Calculated properties

Task: estimate the PET-OMAD-S+D3(BJ) (machine-learned potential) result for Zn₅In₂TeSe₇ (Cm).
Answer: volume per atom 24.0 Å3/atom

Task: estimate the GGA-PBEsol result for CoAg3Al3 (R3m).
Answer: volume per atom 15.2 Å3/atom

Task: estimate the r²SCAN result for Zr₂TiO₆ (P4₂/mnm).
Answer: volume per atom 12.0 Å3/atom

Q: What does r²SCAN give for HfSi₂C₃ (Imm2)?
A: The volume per atom is 12.0 Å3/atom.

In the lab, TiNiSi (Pnma) shows a volume of 13.19 Å³/atom (diffraction).
Q: What does SevenNet-0 (machine-learned potential) give for TiNiSi (P-62m)?
A: The volume per atom is 13.1 Å3/atom.

Task: estimate the SevenNet-l3i5 (machine-learned potential) result for Rh₄Co (C2/m).
Answer: volume per atom 13.6 Å3/atom

Q: What does PET-OMAD-S (machine-learned potential) give for Cu₈SiGe (P4/m)?
A: The volume per atom is 11.7 Å3/atom.

In the lab, FeTiO3 (R-3) shows a volume of 10.53 Å³/atom (diffraction).
Task: estimate the r²SCAN result for ilmenite FeTiO₃ (R-3).
Answer: volume per atom 10.3 Å3/atom

Q: What does r²SCAN give for Si₅GeC₂Sn₂ (Cm)?
A: The volume per atom is 18.4 Å3/atom.

Q: What does BEEF-vdW give for Sc2Co4MgZn (Amm2)?
A: The volume per atom is 14.0 Å3/atom.

Task: estimate the SevenNet-l3i5 (machine-learned potential) result for Ir4Co (I4/m).
Answer: volume per atom 13.9 Å3/atom

Task: estimate the PET-OMat-S (machine-learned potential) result for Pd6Ge2As (P-62m).
Answer: volume per atom 15.5 Å3/atom

Task: estimate the GGA-PBEsol result for TaNbP2 (Pc).
Answer: volume per atom 15.5 Å3/atom

Q: What does r²SCAN give for NaLi₃C₂O₆ (P-3m1)?
A: The volume per atom is 10.7 Å3/atom.

Q: What does GGA-PBEsol give for Ni2AuCu (I-4m2)?
A: The volume per atom is 12.3 Å3/atom.

Q: What does MACE-MPA-0 (machine-learned potential) give for Ir₃Rh₃Pt (R-3)?
A: The volume per atom is 14.4 Å3/atom.